DFT results

Task: estimate the r2SCAN result for BaPd2Al2 in I4/mmm.
Answer: formation enthalpy -0.67 eV per atom

Task: estimate the r2SCAN result for calcium ferrite-type CaAl2O4 in Pnma.
Answer: r2SCAN electronic dielectric constant 3.34

Task: estimate the r2SCAN+rVV10 result for antiperovskite Sr<sub>3</sub>GeO (100) in Pnma, No. 62.
Answer: E<sub>surf</sub> 0.75 J m⁻²

Task: estimate the r2SCAN's bands fitted to HSE06's (with spin-orbit coupling) result for HgCd<sub>2</sub>ZnSb<sub>4</sub> (mercury cadmium zinc antimonide) in Pc, No. 7.
Answer: bandgap of the input band structure (HSE06 with SOC) 0.35 eV

Task: estimate the r2SCAN+rVV10 result for the (11-26) surface of Po3Te2 in R-3m.
Answer: E<sub>surf</sub> 0.32 J m⁻²

Q: What does r2SCAN+U give for Sr<sub>4</sub>Fe<sub>4</sub>O<sub>11</sub> (strontium iron oxide) in Cmmm, No. 65?
A: The crystal density is 5.37 g/cm³ and the formation energy with respect to competing phases is -9 meV atom⁻¹.

Q: What does ensemble Monte Carlo (on r2SCAN's valleys corrected by HSE06) give for Zn<sub>6</sub>As<sub>2</sub>Se<sub>3</sub> in I-4m2, No. 119 (bands: hse06, direction: fastest, kelvin: 300, field: 100, length: 50) (remark: with imaginary phonons left out, still rising where the simulation ends)?
A: The maximum electron drift velocity is 1.19 10⁷ cm/s.

Q: What does HSE06 give for Cs<sub>2</sub>MgH<sub>2</sub>F<sub>2</sub> in I4/mmm, No. 139?
A: The V/N is 19.2 Å³ per atom.

Task: estimate the r2SCAN result for MgAu<sub>3</sub> intermetallic in Pm-3m, No. 221.
Answer: V/N 17.3 Å³ per atom
In the lab, MgAu3 (Cmcm) shows a volume of 16.92 Å³/atom (diffraction).

Q: What does HSE06 give for Ge3Si2As in R-3m?
A: The calculated band-gap energy is 0.52 eV.

Task: estimate the r2SCAN result for Be<sub>2</sub>InGa<sub>3</sub>Sn<sub>2</sub>As<sub>8</sub> (111) in P-4, No. 81 (remark: may be polar).
Answer: E<sub>surf</sub> 0.87 J m⁻²

Q: What does r2SCAN give for Ba5Bi6O18 in P321?
A: The spectral width of the transparent region above the lowest plasmon frequency is 0.50 eV, the bandwidth of hyperbolic dispersion is 0.00 eV, the CIELAB chroma C*<sub>ab</sub> is 15, the CIELAB lightness is 36, the a* (+ red, − green) is -9 and the b* is -12.

Q: What does r2SCAN+rVV10 give for 3R-CaSi<sub>2</sub> (10-11) in R-3m, No. 166?
A: The work function φ is 4.17 eV.

Task: estimate the r2SCAN result for YNbO<sub>2</sub>(SeO<sub>3</sub>)<sub>2</sub> in Cmce, No. 64.
Answer: V/N 13.6 Å³ per atom

Q: What does PBEsol+DMFT at 600 K with no U on the anions give for MnO2 in Pbcn (double counting: following, bands: pbesol, kelvin: 600, wavelength: 633)?
A: The paramagnetic-phase gap from DMFT optics is 1.2 eV, the DMFT reflectance at 633 nm is 33 %, the DMFT-calculated linear absorption coefficient for 633 nm light is 17.8 per μm, the DMFT absorption onset (α = 5 μm⁻¹) in the insulating state is 1.4 eV and the DMFT solar absorptance of an insulating film 200 nm thick is 67 %.
When MnO2 (β) is measured, the band gap is 0.26 eV (thermal gap from intrinsic conduction, intrinsic conductivity vs temperature).

Q: What does r2SCAN+rVV10 give for tetragonal zircon BiVO<sub>4</sub>?
A: The formation enthalpy is -2.16 eV per atom.

Task: estimate the r2SCAN result for Fe<sub>2</sub>NiPt intermetallic in P4/mmm, No. 123.
Answer: formation enthalpy -0.24 eV per atom

Q: What does r2SCAN give for Cu<sub>5</sub>Zn<sub>2</sub>Al<sub>5</sub> intermetallic in R-3m, No. 166?
A: The net magnetization is 0.00 μB/atom.

Q: What does HSE06 give for Bi6TeO12 in P-1?
A: The calculated band-gap energy is 3.61 eV.

Q: What does r2SCAN give for Cs<sub>2</sub>GaP (cesium gallium phosphide) in Fmmm, No. 69?
A: The G-modulus is 6 GPa and the Young's modulus of elasticity is 16 GPa.

Task: estimate the r2SCAN result for CsBa<sub>2</sub>Pd<sub>2</sub>Si<sub>15</sub> (cesium barium palladium silicide) in I-4, No. 82.
Answer: calculated band-gap energy 0.00 eV

Q: What does r2SCAN give for ZrNb<sub>3</sub>O<sub>8</sub> (zirconium niobium oxide) in P-4m2, No. 115?
A: The lowest plasma energy E<sub>p</sub> over electric-field directions is 0.12 eV, the ratio of the two largest principal plasma energies (smaller/larger) is 1, the α<sub>sol</sub> (flat surface) is 52 %, the daylight transmittance at a film thickness of 10 nm is 81 %, the Q<sub>LSP</sub> (−ε′/ε″) at 633 nm is 0.00 and the reflectivity R(λ = 633 nm) is 49 %.

Q: What does HSE06 give for AgCuSc<sub>2</sub>Te<sub>4</sub> (silver copper scandium telluride) in R3m, No. 160?
A: The net magnetization is 0.00 μB/atom.

Q: What does r2SCAN give for Ga in R-3m, No. 166?
A: The net magnetization is 0.00 μB/atom.